Computed values

1. tetragonal LiVN2 (I-42d): r2SCAN volume 11.2 Å³/atom
2. cubic LiYPtSn (F-43m): PET-OMat-S+D3(BJ) (machine-learned potential) lowest optical phonon at the zone centre (negative if imaginary) 125.3 cm⁻¹
3. orthorhombic HgMgSe2 (Pmc21): vdW-DF3-opt1 volume 27.7 Å³/atom
4. orthorhombic Ba2Br5 (Ibam): SOGGA volume 30.8 Å³/atom
5. tetragonal HfTi2Zn (P4/mmm): GAM density of states within about 0.2 eV of the Fermi level 1.129 states/eV per atom, mean Fermi velocity 2.240 10⁵ m/s, Drude plasma energy (mean over directions) 3.545 eV, Drude plasma energy (in the basal plane) 3.977 eV, Drude plasma energy (along c) 2.463 eV, resistivity times mean free path, ρλ (mean over directions) 11.35 10⁻¹⁶ Ω m²
6. PbS (P21/m): optB86b-vdW volume 29.1 Å³/atom; vs expt.: PbS (Fm-3m): volume 25.86 Å³/atom (120 K, diffraction)
7. orthorhombic Si3Al5 (Cmmm): r2SCAN formation energy 0.22 eV/atom
8. Y2Ir3Ga (R-3m): HSE06 density of states within about 0.2 eV of the Fermi level 0.393 states/eV per atom
9. NbWSiC3 (P3m1), +1.6% biaxial strain in the (10-10) plane: PET-OMat-S (machine-learned potential) volume 12.8 Å³/atom
10. Y4P3Sb (Cmmm): r2SCAN density of states within about 0.2 eV of the Fermi level 0.087 states/eV per atom
11. orthorhombic SrLaNaSSe2 (Cmcm): r2SCAN formation energy -2.01 eV/atom
12. CaSiN2 (I-42d): PBEsol hole mass (harmonic mean over directions) 1.272 m_e, shear modulus (Hill average) 78.11 GPa, Young's modulus (Hill average) 198.2 GPa, elastic constant C11 346.7 GPa, elastic constant C12 72.18 GPa
13. cubic TiIrCoAl (F-43m), lattice fixed to that of HfIrCoAl: MN12-SX calculated band gap 0.00 eV
14. chalcopyrite LiInTe2 (I-42d), +2.4% biaxial strain in the (110) plane, other dimensions held: r2SCAN energy relative to the unstrained cell 7.191 meV/atom, mean in-plane stress, positive in tension 1.363 GPa
15. Co3NiCu2Sn2 (Fmmm): r2SCAN (remark: doubtful: it relaxed to a cell whose proportions differ from the given one's by over 8%) formation energy 0.13 eV/atom
16. Co8N (Fm-3m), +3% shear strain between [001] and [110]: PBEsol density of states within about 0.2 eV of the Fermi level 1.117 states/eV per atom, spin polarisation near the Fermi level -54.04 %, largest spin moment on one atom 1.915 μB, energy relative to the unstrained cell 3.663 meV/atom, shear stress 3.970 GPa
17. tetragonal Ba2Sc2O5 (P4/mmm), P = 3 GPa: CHGNet 0.3.0 (machine-learned potential) volume 15.7 Å³/atom
18. hexagonal Sc5C3N (P63mc), [0001]–[1-100] shear strain: +1.5%: PBEsol (remark: doubtful: differences from other cells or methods may come from unequal k-meshes, smearings or other settings; without LO-TO splitting) highest zone-center phonon frequency 635 cm-1
19. orthorhombic In6AsSb5 (Pmm2), lattice fixed to that of Ga6AsSb5: rMS-RPBEl calculated smallest direct gap 0.364 eV
20. hexagonal Ti2S (P63/mmc): HSE06 lowest optical phonon at the zone centre (negative if imaginary) 125.6 cm⁻¹
21. SnMoS4 (R3m): optB88-vdW volume 20.8 Å³/atom
22. CaIrO3-type magnesium metagermanate: r2SCAN bulk modulus 191 GPa; vs expt.: MgGeO3 (R-3): bulk modulus 180 GPa (single crystal, high-pressure single-crystal X-ray diffraction)
23. CuAu2PdIn (P3m1): r2SCAN (remark: doubtful: this method may have relaxed the cell to another structure than the given one) density of states within about 0.2 eV of the Fermi level 0.381 states/eV per atom, elastic constant C11 142.2 GPa, elastic constant C12 124.3 GPa, elastic constant C13 92.33 GPa, elastic constant C33 170.1 GPa, elastic constant C44 6.79 GPa
24. tetragonal PdNiSn4 (P4/mmm): AM05 volume 21.0 Å³/atom